## rhombohedral In2ZrN2 (space group R-3m, no. 166)
DFT-LDA results
remark: doubtful: the gap is so narrow that the bands may be inverted
electron effective mass: 3.35 mₑ

## Mg4ClF7 (space group Pm)
r2SCAN meta-GGA results
lowest Γ-point phonon frequency excluding acoustic modes (imaginary reported as negative): 36.05 cm^-1
average ε∞: 1.982
static refractive index n(0) averaged over directions: 1.408

## monoclinic Ti2Nb4N3 (space group Cm, no. 8)
PET-OMAD-S (machine-learned potential) results
formation energy: -1.23 eV/atom

## tetragonal AlScZr2 (space group P4mm, no. 99)
GGA-PBEsol results
(ρλ)_avg over directions: 11.62 10⁻¹⁶ Ω m²
ρλ figure of merit for basal-plane transport: 9.286 10⁻¹⁶ Ω m²
ρ × λ parallel to the c axis: 23.43 10⁻¹⁶ Ω m²
Voigt-Reuss-Hill Poisson ratio ν_VRH: 0.320
longitudinal wave velocity of the polycrystalline aggregate: 5.212 km s⁻¹
vt (polycrystal): 2.684 km s⁻¹

## tetragonal Sc2AsN (space group P4/mmm, no. 123)
r2SCAN meta-GGA results
lowest Γ-point phonon frequency excluding acoustic modes (imaginary reported as negative): -227.6 cm^-1

## cubic NiCu2Al (space group F-43m, no. 216)
HSE12s results
lowest Γ-point phonon frequency excluding acoustic modes (imaginary reported as negative): 166.8 cm^-1

## orthorhombic TiGaSi (space group Cmcm, no. 63), +1.6% strain along [010], no Poisson relaxation
GGA-PBEsol results
DOS near EF (about ±0.2 eV): 0.524 states/eV per atom
strain energy per atom: 2.252 meV atom⁻¹
stress along the uniaxial loading direction (positive for tension): 2.925 GPa

## ZrTiTa2Si2 (space group I4mm)
HSEsol results
DOS near EF (about ±0.4 eV): 0.406 states/eV per atom
Γ-point frequency of the computational cell's topmost phonon branch: 410.0 cm^-1

## Y2ZrAg3 (space group P-3m1), on the lattice of Y2ZrRh3
r2SCAN meta-GGA results
DOS near EF (about ±0.2 eV): 0.957 states/eV per atom
direction-averaged Drude plasma frequency: 4.473 eV
ab-plane unscreened plasma frequency: 4.563 eV
ωp ∥ c: 4.290 eV
(ρλ)_avg over directions: 10.40 10⁻¹⁶ Ω m²
ρλ figure of merit for basal-plane transport: 10.20 10⁻¹⁶ Ω m²

## tetragonal magnesium boron nitride (space group P4/mmm, no. 123), uniaxial strain ∥ [001]: +1.2%
GGA-PBEsol results
remark: without LO-TO splitting
maximum zone-center phonon frequency (no LO-TO splitting): 1731 cm^-1

## Cd2HgSe3 (space group P3m1)
r2SCAN meta-GGA results
lowest Γ-point phonon frequency excluding acoustic modes (imaginary reported as negative): 22.21 cm^-1
direction-averaged lattice contribution to the thermal conductivity at 300 K: 1.602 W m-1 K-1
lattice contribution to the thermal conductivity normal to the c axis at 300 K: 1.759 W m-1 K-1
Tr(κL)/3 at 300 K with zero isotopic mass variance: 1.615 W m-1 K-1

## orthorhombic TiCuZnAl (space group Pmmm, no. 47), cell parameters taken from TiAuZnAl
HSE06 hybrid DFT results
remark: without LO-TO splitting
maximum zone-center phonon frequency (no LO-TO splitting): 321 cm^-1

## Hf3ZnAl3Si2 (space group P-62m)
TPSS results
calculated Eg: 0.00 eV

## RuCo2Ni2 (space group R-3m), -0.8% biaxial strain in the (0001) plane
r2SCAN meta-GGA results
lattice constant a: 2.516 angstrom
lattice parameter c: 30.83 angstrom
mass per unit volume: 9.917 g/cc
mean nearest-neighbour distance: 2.477 angstrom
minimum first-shell distance around Ru: 2.516 angstrom
largest Ru–ligand distance in the first coordination shell: 2.581 angstrom

## rhombohedral SnPb3SeTe3 (space group R3m, no. 160)
PET-OMAD-S (machine-learned potential) results
cell volume per atom: 31.5 A^3/atom

## orthorhombic NaYSeTe (space group I212121, no. 24), biaxially strained by +1.6% in the (001) plane
r²SCAN+D3(BJ)-ATM results
average ε∞: 5.136
static refractive index n(0) averaged over directions: 2.266

## rhombohedral La2CoGe (space group R3m, no. 160), cell parameters taken from La2CoSi
HSE06 hybrid DFT results
remark: without LO-TO splitting
maximum zone-center phonon frequency (no LO-TO splitting): 235 cm^-1

## tetragonal SrMgCuSi2 (space group I-4m2, no. 119)
HSE06 hybrid DFT results
remark: without LO-TO splitting
maximum zone-center phonon frequency (no LO-TO splitting): 409 cm^-1

## monoclinic niobium diarsenide (space group C2/m, no. 12), biaxially strained by -1.5% in the (100) plane
PET-OMat-S (machine-learned potential) results
remark: without LO-TO splitting
maximum zone-center phonon frequency (no LO-TO splitting): 271 cm^-1
measured: unstrained NbAs2 (monoclinic, C2/m): highest zone-centre phonon = 300 cm⁻¹ (single crystal, 10 K, polarized Raman scattering)

## hcp aluminum, uniaxial strain ∥ [0001]: +0.8%
MS2 results
cell volume per atom: 16.5 A^3/atom
measured: unstrained Al (Fm-3m): volume = 16.41 Å³/atom (diffraction)

## tetragonal Fe2Ni3Cu (space group P4/mmm, no. 123)
MS-PBEl results
magnetic moment: 1.19 Bohr magnetons per atom

## chalcopyrite AgAlSe2 (space group I-42d), +2% uniaxial strain along [100]
GGA-PBEsol results
remark: doubtful
average ε∞: 7.391
static refractive index n(0) averaged over directions: 2.719
measured: unstrained AgAlSe2 (chalcopyrite, I-42d): refractive index = 2.47

## trigonal GaAl2PAs2 (space group P3m1, no. 156), at 2 GPa
GGA-PBEsol results
remark: without LO-TO splitting
maximum zone-center phonon frequency (no LO-TO splitting): 433 cm^-1

## tetragonal Hf2ZrRh (space group P4/mmm, no. 123)
r2SCAN meta-GGA results
lattice constant a: 3.276 angstrom
lattice parameter c: 7.360 angstrom
mass per unit volume: 11.58 g/cc
mean nearest-neighbour distance: 2.890 angstrom

## wurtzite magnesium oxide
GGA-PBEsol results
direction-averaged lattice contribution to the thermal conductivity at 300 K: 97.59 W m-1 K-1
lattice contribution to the thermal conductivity normal to the c axis at 300 K: 88.57 W m-1 K-1
phonon thermal conductivity along the c-axis at 300 K: 115.6 W m-1 K-1
Tr(κL)/3 at 300 K with zero isotopic mass variance: 107.2 W m-1 K-1
measured: MgO (Fm-3m): thermal conductivity = 36 W/(m K) (filler material), thermal conductivity = 53 W/(m K) (300 K, time-domain thermoreflectance), thermal conductivity = 34.3 W/(m K) (ceramic, 293 K, 3-7% porosity)

## rhombohedral Na2PbSnCl6 (space group R3, no. 146), uniaxial strain ∥ [0001]: -1%
GGA-PBEsol results
cell volume per atom: 27.9 A^3/atom

## rhombohedral BiFeB2O6 (space group R-3, no. 148)
HISS results
remark: not the ground state
magnetic moment: 0.50 Bohr magnetons per atom

## hexagonal calcium oxide (space group P63/mmc, no. 194)
rigid-ion Morse (force field) results
lowest Γ-point phonon frequency excluding acoustic modes (imaginary reported as negative): 197.4 cm^-1

## B1 barium oxide
GGA-PBEsol results
VRH shear modulus G: 37.65 GPa
VRH Young's modulus: 97.30 GPa
E − E(P63/mmc): -2.99 meV atom⁻¹
Voigt-Reuss-Hill Poisson ratio ν_VRH: 0.292
longitudinal wave velocity of the polycrystalline aggregate: 4.563 km s⁻¹
measured: shear modulus = 36.7 GPa (rock salt, 280 K, adiabatic, Hill average of single-crystal constants, ultrasonic pulse), Poisson's ratio = 0.297 (isotropic average of measured elastic constants), longitudinal speed of sound = 4.528 km/s (rock salt, 296 K, adiabatic, Hill average of single-crystal constants, ultrasonic pulse)

## tetragonal MnFe2Rh (space group I4/mmm, no. 139)
GGA-PBEsol results
remark: doubtful
magnetic moment: 0.50 Bohr magnetons per atom

## orthorhombic hafnium oxide (space group Pnma, no. 62)
HISS+SOC results
calculated Eg: 7.28 eV
measured: HfO2 (phase not stated): band gap = 5.9 eV

## trigonal GeSi5C5Sn (space group P3m1, no. 156), (0001)-plane biaxial strain: +1.6%, cell clamped out of plane
r2SCAN meta-GGA results
DOS near EF (about ±0.4 eV): 0.096 states/eV per atom
⟨σ∥⟩ (tension positive): 6.049 GPa